Calculated properties

* monoclinic NaLiNi$_{2}$O$_{4}$ [C2/m, monoclinic], +1% biaxial strain in the (001) plane: PET-OMat-S (machine-learned potential) volume 9.6 Å³/atom
* hexagonal TiS (titanium(II) sulfide) [P6$_{3}$/mmc, hexagonal], +1% uniaxial strain along [0001]: PBE volume 14.9 Å³/atom [measured: unstrained TiS (P63/mmc): volume 15.18 Å³/atom (diffraction)]